First-principles data

At the SCAN level, a (110) film of CuGaTe2 (about 8 Å thick, with S for the outermost Te) shows a valence band maximum below the vacuum level of 5.1 eV.
At the HSE12 level, a tetragonal KLi2SbSe4(100) slab in I-42m (slab thickness = 10.5 Å) shows a valence band maximum below the vacuum level of 6.6 eV.
At the HSEsol level, a triclinic lithium cadmium borate(110) slab in P-1 (slab thickness = 4.4 Å) shows a valence band maximum below the vacuum level of 6.5 eV.
At the hybrid DFT (HSE06) level, a tetragonal ordered In0.8Ga0.2As(100) slab in I-4m2 (slab thickness = 8.5 Å) shows a valence band maximum below the vacuum level of 5.3 eV.
At the HISS level, a monoclinic Cs2PaF7(001) slab in C2/c (slab thickness = 7.0 Å) shows a valence band maximum below the vacuum level of 10.0 eV.
At the DFT-PBEsol level, a trigonal KNaPH(11-20) slab in P3m1 (slab thickness = 14.9 Å) shows a valence band maximum below the vacuum level of 2.8 eV.
According to hybrid DFT (HSE06), the (010) surface of Cd2HgSe2Te in Cm (6.6 Å film) has a valence band maximum below the vacuum level of 5.9 eV.
According to hybrid DFT (HSE06), the (100) surface of K2ZnF4 in I4/mmm (10.2 Å film) has a valence band maximum below the vacuum level of 7.2 eV.
At the DFT (r2SCAN) level, an orthorhombic Ti2VO4(100) slab in Fdd2 (slab thickness = 7.1 Å) (remark: doubtful) shows a valence band maximum below the vacuum level of 3.8 eV.
According to DFT (r2SCAN), a monoclinic PbBiO2F(010) slab in P2_1/m (slab thickness = 7.7 Å) has a valence band maximum below the vacuum level of 5.2 eV.
According to HISS, the (11-20) surface of SrTiO3 in R-3 (8.0 Å film) has a valence band maximum below the vacuum level of 7.4 eV. Measurements on SrTiO3 (cubic perovskite, Pm-3m) find an ionisation energy of 7.5 eV ((001) face, photoelectron spectroscopy).
According to DFT-PBEsol, the (11-20) surface of MgZn4S4Te in R3m (5.9 Å film) has a valence band maximum below the vacuum level of 5.6 eV.